First-principles data

compound & symmetry & system & lab value & theory & remark & result \\
\hline
BiSi2O4 & P-1 & - & - & r2SCAN+rVV10 & - & heat of formation -2.6 eV/atom \\
MgPdV2O6 & C2/m & - & - & r2SCAN+U & the magnetic order is undecided & net spin moment 0.0 μB/atom \\
BaNaAsO4 & P3m1 & (10-11) surface & - & DFT (r2SCAN) & - & γ_surf 0.6 J m-2 \\
CoTe2 & Pa-3 & double counting: fixed, bands: r2scan, kelvin: 600 & CoTe2 (Pnnm): band gap 0 eV (a metal, no gap) & r2SCAN+DMFT at 600 K with a fixed double counting, paramagnetic & - & Eg (DMFT, paramagnetic) 0.0 eV; DMFT long-time local moment along one axis in the paramagnetic state, maximum over sites 0.55 μB; largest instantaneous local magnetic moment along one axis from DMFT 1.42 μB \\
CrMn3NaTe5 & Ama2 & - & - & DFT (r2SCAN) & - & net spin moment 0.0 μB/atom \\
GaLiTe2 & Pna21 & - & - & hybrid DFT (HSE06) & - & volume per atom 30 Å³ per atom \\
V2LiOF7 & P-4c2 & - & - & r2SCAN+U+rVV10 & - & largest local moment 0.81 μB; μ0M 0.00 T; magnetic energy difference ΔE = E_other − EFM (lowest-energy other order) -10 meV per magnetic atom \\
Cu3Ni & Pm-3m & - & - & DFT (r2SCAN) & - & calculated density 9.30 g/cm^3; energy above the lowest-energy combination of other phases 32 meV atom⁻¹; cohesive energy of the solid 4.05 eV/atom; Fermi-level density of states 0.47 per eV per atom \\